Li3Sc(BO3)2 (P21/c): calculated and measured properties

### Volume
| source | value | notes |
|---|---|---|
| r2SCAN+rVV10 | 9.48 Å³/atom | calculated |
| SCAN | 9.52 Å³/atom | calculated |
| r²SCAN | 9.58 Å³/atom | calculated |
| the RPA on the volume (on PBEsol's orbitals) | 9.59 Å³/atom | calculated |
| measured | 9.69 Å³/atom | 293 K, diffraction |